First-principles data

crystal  space group  system  method  remark  result  measured
ClGe₂N  -  nanosheet  DFT-LDA  -  calculated E_g (direct) 1.221 eV  -
t-Se  -  -  PET-MAD-S 1.6+D3(BJ) (machine-learned potential)  doubtful: it relaxed to a cell whose proportions differ from the given one's by over 8%  min. optical phonon freq. at Γ (imag. as negative) 94.31 cm^-1  -
HfKLaO₆Ti  F4̄3m  at 6 GPa  r2SCAN meta-GGA  doubtful  average electron effective mass 0.64 mₑ  -
GeO₄Si  I4₁md  +1.5% [001] uniaxial strain  DFT (PBEsol)  -  V/N 8.7 Å³/atom  -
AlGaIn₂S₆  P6̄m2  at 2 GPa  DFT (PBE)  -  calculated VBM–CBM gap 0.54 eV  -
TeSe  I4/mmm  -  BLYP  -  DOS near E_F (about ±0.4 eV) 0.576 states/eV per atom  -
NaPSr  P6̄2m  -1% (0001) biaxial strain  HSE06@PBE  -  calculated E_g (direct) 2.094 eV  -
MoS₆W  Amm2  +4.5% (001) biaxial strain  GFN1-xTB (tight binding)  doubtful: it relaxed to a cell whose proportions differ from the given one's by over 8%  calculated VBM–CBM gap 0.00 eV  -
hexagonal Ag₂O  -  (0001)-plane biaxial strain: +4.5%, cell clamped out of plane  DFT-LDA  -  DOS near E_F (about ±0.2 eV) 0.638 states/eV per atom; average v_F 3.758 10⁵ m/s; strain energy 39.29 meV atom⁻¹; mean biaxial stress (tension positive) 9.280 GPa  -
Al₂GaN₄Y  Cm  -  DFT (PBEsol)  -  calculated E_g (direct) 2.658 eV  -
AsGa₂P  Pm  ordering with Pm symmetry, 56% of pairs unlike  GW (G0W0 from PBE)  -  calculated VBM–CBM gap 1.74 eV  AsGa2P (alloy, F-43m): band gap 2.0 eV (300 K)
HfGeSiN4  Cm  +2.4% biaxial strain in the (001) plane  DFT (PBE)  -  longest Hf–X distance (X = first-shell neighbor) 2.276 Å; out-of-plane strain ε_⊥ for the (001) orientation -2.191 %  -
AuDySn  P6₃mc  -  DFT (PBEsol)  -  crystallographic density D_x 11.53 g/cm³; mean nearest-neighbor separation 2.850 Å; cell parameter a 4.643 Å; length of lattice vector c 7.376 Å; Dy-site bond length averaged over the 14 nearest neighbours 3.328 Å  -
K2ZrMoO6  P4/mmm  at 4 GPa  PET-OMat-S (machine-learned potential)  -  V/N 13.3 Å³/atom  -
PbSn  Pm3̄m  -  DFT (PBE)  -  DOS near E_F (about ±0.2 eV) 0.638 states/eV per atom; average v_F 12.18 10⁵ m/s; total energy with respect to the I4̄m2 structure -32.85 meV atom⁻¹  -
In2GaSb3  I-4m2  -  DFT (PBE)  doubtful  C44 26.88 GPa; Poisson's ratio from the Hill-averaged bulk and shear moduli 0.277; theoretical Vickers hardness (H_v, empirical model) 3.086 GPa; polycrystalline longitudinal elastic wave velocity v_l 3.514 km s⁻¹; aggregate shear-wave velocity V_S 1.952 km s⁻¹; elastic-constant Debye temperature T_D 199.2 K  -